According to r2SCAN meta-GGA, CaAs$_{2}$ (I4$_{1}$22) has a volume of 31.3 Å^3/atom.
According to r2SCAN meta-GGA, CaGeO3 (R-3) has a volume of 11.6 Å^3/atom. When CaGeO3 (Pnma) is measured, the volume is 10.32 Å³/atom (diffraction).
At the r2SCAN+rVV10 level, germanium monosulfide (GeS) (Cmcm) shows a volume of 23.9 Å^3/atom. Experiment gives GeS (Pnma) a volume of 20.48 Å³/atom (diffraction).
At the r2SCAN meta-GGA level, Y$_{4}$MgCu (F-43m) shows a volume of 27.7 Å^3/atom.
At the r2SCAN meta-GGA level, Ga$_{7}$AlP$_{8}$ (F-43m) shows a volume of 20.3 Å^3/atom.
At the r2SCAN meta-GGA level, Ti$_{2}$Cr$_{2}$C$_{3}$ (C2/m) shows a volume of 10.5 Å^3/atom.
According to r2SCAN+rVV10, Ag2GeTe2Se (Imm2) has a volume of 28.8 Å^3/atom.
According to r2SCAN meta-GGA, Hf8ON2 (C2/m) has a volume of 16.7 Å^3/atom.